Computed values

formula  symmetry  system  method  remark  volume [Å³/atom]  measured
WSiC2  P-4m2  -  PET-OMAD-S (machine-learned potential)  -  11.6  -
hexagonal WC  P-6m2  +0.75% biaxial strain in the (10-10) plane  r²SCAN  -  10.5  unstrained WC (P-6m2): volume 10.38 Å³/atom (diffraction)
VMo₃N₄  P6̄m2  -  PBEsol  -  9.5  -
NaZnSb  P4/nmm  -1% biaxial strain in the (001) plane  PBEsol  -  23.5  unstrained NaZnSb (P4/nmm): volume 24.61 Å³/atom (diffraction)
rock-salt potassium fluoride  -  +1.5% equibiaxial strain in (001)  PBEsol  -  19.2  unstrained KF (Fm-3m): volume 19.11 Å³/atom (diffraction)
CuAu-ordered GaAlN₂  -  -  RPBE  -  11.3  -
rock-salt ScSb  Fm-3m  -  PBEsol  -  24.4  volume 25.14 Å³/atom (diffraction)
TaNbC  P3m1  -  PBEsol  -  13.7  -
Ru₂RhNi  P3m1  -  MACE-MPA-0 (machine-learned potential)  -  13.3  -
dimagnesium silicide  Fm3̄m  -  SCAN  -  21.0  volume 21.22 Å³/atom (diffraction)
antiperovskite potassium auride oxide  -  -  PET-MAD-S 1.6 (machine-learned potential)  -  28.5  volume 28.78 Å³/atom (diffraction)
sodium indate  R3̄m  +0.5% [0001] uniaxial strain  PET-OMat-S (machine-learned potential)  -  13.0  -
zinc-blende beryllium selenide  -  -  SCAN  -  17.1  -
rock-salt barium monoselenide  -  -0.75% equibiaxial strain in (001)  PBEsol  -  34.8  unstrained BaSe (Fm-3m): volume 35.94 Å³/atom (diffraction)
frankdicksonite (barium difluoride)  -  10 GPa  PBEsol+D3(BJ)  -  16.8  BaF2 (Fm-3m) at ambient pressure: volume 19.86 Å³/atom (diffraction)
CsK₃H₄  Pm3̄m  -  LDA  -  22.9  -
rock-salt zirconium(IV) carbide  -  -  r²SCAN  -  13.1  volume 12.98 Å³/atom (298 K, diffraction)
antiperovskite Ti3InC  Pm-3m  -  r²SCAN  -  15.2  -
macedonite (lead titanium oxide)  -  +1% equibiaxial strain in (001)  SevenNet-l3i5+D3(BJ) (machine-learned potential)  -  12.8  unstrained PbTiO3 (P4mm): volume 12.62 Å³/atom (298 K, diffraction)
GaBAs2  P-4m2  -1.2% biaxial strain in the (001) plane  PBEsol  -  17.5  -
CuAu-ordered AlGaAs2  P-4m2  -  PBEsol  -  22.8  -
rhombohedral germanium(II) telluride  -  3 GPa  MACE-MPA-0 (machine-learned potential)  doubtful  25.7  GeTe (Fm-3m) at ambient pressure: volume 26.81 Å³/atom (diffraction)
TiCoCuAl  P4mm  -  PBEsol  -  12.6  -
indium mononitride  F4̄3m  -  PBEsol  -  15.5  InN (P63mc): volume 15.39 Å³/atom (diffraction)